Calculated properties

According to PBE, HfMoC₂ (hafnium molybdenum carbide) (P-3m1) has a volume of 12 Å³/atom.

According to PET-OMAD-S (machine-learned potential), LaGe₂ (lanthanum germanide) (P6/mmm) has a volume of 23 Å³/atom.

At the rigid-ion Morse (force field) level, cubic BaO₃Zr (Pm-3m) shows a volume of 15 Å³/atom. In experiments on it, the volume is 14.73 Å³/atom (diffraction).

According to PBEsol, HfZrO₄ (hafnium zirconium oxide) (I-4m2) (periodic 1/1 multilayer) has a volume of 14 Å³/atom.